Computed values

Crystal; Symmetry; System; Method; Calculated bandgap [eV]; expt.
AgZn2InS4; I-42m; -; HSE12s; 2.34; Ag0.5In0.5ZnS2 (alloy): optical gap = 1.95 eV (solid solution of ZnS and AgInS2)
KLu2NbO6; C2/m; -; PBE0+SOC; 5.94; -
MgHg4Se2Te3; R3m; -; HISS; 0.19; -
Co2AlSi2; P-3m1; (0001) plane strained biaxially by +3%; DFT (LDA); 0.00; -
alpha-cristobalite-like CO2; P4_12_12; -; PBEsol0; 9.65; -
diamond cubic Sn; -; uniaxial strain ∥ [001]: +1.6%, transverse dimensions constant; DFT (r2SCAN); 0.00; unstrained Sn (α, Fd-3m): band gap = 0.0 eV (0 K)
BaS3; C2/m; -; hybrid DFT (HSE06); 0.00; BaS3 (P-421m): band gap = 2.51 eV (nanostructure, diffuse reflectance)
Ca3Al4Zn2; P-62m; lattice parameters set to Ca3Al4Sn2 values; DFT (r2SCAN); 0.00; -
V2Se3Te; P-6m2; -; HSE06+D3(BJ); 0.00; -
CaHgCl2; R-3m; shear strain of +2.25% between the [0001] and [11-20] directions; hybrid DFT (HSE06); 3.61; -
CaYPt2; P4/mmm; -; LDA+SOC; 0.00; -
ZnGeO3; Amm2; +1% uniaxial strain along [010]; DFT (r2SCAN); 1.96; -
SrCaHf2N4; P4mm; (001) plane strained biaxially by +0.8%; LC-ωPBE; 7.66; -
Zr4ZnSn; I422; -; DFT (LDA); 0.00; -
B20 NiSi; P2_13; uniaxial strain ∥ [111]: +2.4%, transverse dimensions constant; hybrid DFT (HSE06); 0.00; unstrained NiSi (Pnma): band gap = 0 eV (metallic, no gap)
CsLaTe2; R3m; -; M05; 3.29; -
epsilon-CoSi; -; -; AM05; 0.00; -
Pb3Zn2Te5; I-4m2; -; hybrid DFT (HSE06); 0.72; -
Ag2ZnSiO4; I-42m; -; hybrid DFT (HSE06); 2.10; -
Hf2SnSiO8; Cmm2; lattice parameters set to Hf2SnTiO8 values; LDA+U; 2.32; -
Mg2Zn2Se3Te; Cm; -; DFT (PBEsol); 1.02; -
In3Al2GaSb6; P31m; -; DFT (r2SCAN); 0.50; -
In4N2PAs; Pm; shear strain of +6.75% between the [010] and [001] directions; DFT (LDA); 0.00; -
BaSbAsO6; P312; -; DD-PBE0; 6.25; -
CsYS2; R-3m; -; hybrid DFT (HSE06); 3.07; -
layered hexagonal MgMoN2; -; -; DFT (PBEsol); 0.73; -
WPt2; I4/mmm; -; GAM; 0.00; -
TlAsF6; R-3; -; GW (G0W0@PBEsol); 8.68; -
Na6OTe2; P-3m1; -; hybrid DFT (HSE06); 2.25; -
α-Ga2O3; R-3c; -; BLYP; 1.79; band gap = 5.1 eV (α, corundum)
Bi2OS2; P4/nmm; -; PBEsol+D3; 0.78; optical gap = 0.99 eV (from a Tauc plot that assumes a direct transition, at an unstated temperature, by diffuse reflectance, on a powder)
scrutinyite-type SnO2; -; -; DFT (r2SCAN); 2.07; SnO2 (Pbcn): band gap = 3.74 eV (film, optical transmission)